GGA-PBEsol predicts that delafossite CuGaO2 [R-3m, no. 166] (at 5 GPa) has a calculated minimum direct band gap of 1.812 eV. Experimentally, CuGaO2 (Pna21) at ambient pressure has a band gap of 1.47 eV (powder, diffuse reflectance absorption edge).
SevenNet-0 (machine-learned potential) predicts that BaCaSnSb2 [Cmc21] (on the lattice of BaCaZnSb2) has a frequency of the lowest Γ-point optical mode (negative values denote imaginary frequencies) of 32.16 1/cm.
HSE06+D3(BJ) gives 1T-SiTe2 [P-3m1] (-1% uniaxial strain along [11-20]) a DOS near EF (about ±0.2 eV) of 0.303 states/eV per atom, an avg. Fermi velocity vF of 5.809 10⁵ m/s, an energy relative to the unstrained structure of 0.234 meV atom⁻¹ and a longitudinal stress in uniaxial tension (+) or compression (−) of -0.489 GPa.
GGA-PBEsol gives MgO3Zn2 [I4/mmm, no. 139] (at 4.5 GPa) (remark: without LO-TO splitting) a highest optical phonon frequency at Γ of 529 1/cm.
PBEsol+SOC predicts that NiSnO3 [R-3] has a maximum local spin moment of 1.554 Bohr magnetons and a magnitude of the largest atomic orbital magnetic moment of 0.153 Bohr magnetons.
HSE predicts that HfSi2GeO8 [Cmm2] has a calculated band gap of 4.6 eV.
r2SCAN+rVV10 gives MoBr3 [C2/m] a largest normal-mode wavenumber at the simulation cell's Brillouin-zone center of 262.1 1/cm and a maximum local spin moment of 2.308 Bohr magnetons.
HSE gives SrYAuSeTe2 [Cmcm] a ΔEf of -1.5 eV per atom.